Compound  Space group  System  Theory  Cell volume per atom [Å^3/atom]  observed
Ba₂SrH₃O₃Br₃  R3  -  PBEsol  20.4  -
ε-Fe₃N  -  -  LDA  9.4  volume 10.58 Å³/atom (diffraction)
CuAl2SeTe3  P1  -  r²SCAN  28.2  -
Sn5GeSi3C  Cm  -1.5% biaxial strain in the (001) plane  SOGGA  23.9  -
ScInTe₂  P6₃/mmc  -  vdW-DF-cx  29.4  -
Re4S3Se5  P3m1  -  r2SCAN+rVV10+SOC  19.5  -
K₂ScSbTe₂S₂  P2/m  -  optB86b-vdW  29.4  -
Ga2PAs  P3m1  +1% biaxial strain in the (0001) plane  GFN1-xTB (tight binding)  23.5  -